Computed values

Se [P3121], +3% shear strain between [11-20] and [1-100] by PBE+D3 → calculated minimum direct band gap 0.608 eV; vs expt.: unstrained Se (P3221): smallest direct gap = 1.95 eV (at an unstated temperature)
Ca2NiWO6 [I4/m] by DFT-PBE → total magnetic moment per atom 0.2 μ_B/atom
pyrochlore La2Ti2O7 [Fd-3m] by DFT-HSE06 → calculated minimum direct band gap 4.363 eV; vs expt.: La2Ti2O7 (monoclinic perovskite, P21): band gap = 3.8 eV
Cu2CdGeTe4 [I-4], +1.5% biaxial strain in (110), no Poisson relaxation by DFT-PBE → strain energy Es 4.151 meV/atom, average in-plane stress (tensile positive) 1.448 GPa
Ru3HgC [Pm-3m], uniaxial strain ε = -3% along [110] by DFT-PBEsol (remark: doubtful) → highest spin magnetic moment among all atomic sites 0.001 μ_B, spin polarisation in the vicinity of the Fermi level -4.96 %
Zr3Si3N8 [R-3m] by DFT-PBE → mass density 5.030 g/cm^3, average nearest-neighbour interatomic distance 1.986 angstrom, length of lattice vector a 5.927 angstrom, lattice constant c 15.30 angstrom, average distance from the Zr site to the atoms in its nearest-neighbour shell 2.114 angstrom
ordered W0.5Mo0.5Se2 [P-6m2], +2.4% equibiaxial strain in (0001) by rev-vdW-DF2 → calculated band gap 0.7 eV; vs expt.: W0.5Mo0.5Se2 (monolayer, P63/mmc): optical gap = 1.57 eV (monolayer, 300 K, photoluminescence)
In5Sb3As2 [I-4m2], -0.75% biaxial strain in the (001) plane by DFT-PBE → length of lattice vector a 4.550 angstrom, lattice constant c 32.33 angstrom, mass density 5.405 g/cm^3, average nearest-neighbour interatomic distance 2.768 angstrom, shortest Sb–neighbor distance in the first coordination shell 2.839 angstrom, longest center-to-vertex distance in the Sb coordination polyhedron 2.842 angstrom
C15 CaPd2 [Fd-3m], at 12 GPa by DFT-r2SCAN → V/N 17 A^3/atom
MgBeO2 [P3m1], uniaxial strain ε = +0.5% along [1-100] by DFT (LDA) → strain energy Es 0.111 meV/atom, uniaxial stress (tension positive) 0.777 GPa
Si2CGe [Pmm2] by PBEsol+SOC → mean density of states in a window of roughly ±0.2 eV centred on EF 0.137 states/eV per atom
LiCd2Al2 [P4/nmm], using the LiAg2Al2 cell parameters by DFT-PBEsol (remark: doubtful) → mean density of states in a window of roughly ±0.2 eV centred on EF 0.262 states/eV per atom
HfNb3N4 [Pm-3m] by DFT-PBEsol → mean density of states in a window of roughly ±0.2 eV centred on EF 0.454 states/eV per atom
Ba2ZrTiO6 [P4mm] by DFT-PBE → V/N 14 A^3/atom
beta-SiC by DFT-PBEsol → calculated band gap 1.3 eV; vs expt.: band gap = 2.2 eV (β (cubic, diamond-type))
BaSrPb2O6 [Imm2] by DFT-PBEsol → electron effective mass m* 0.47 m0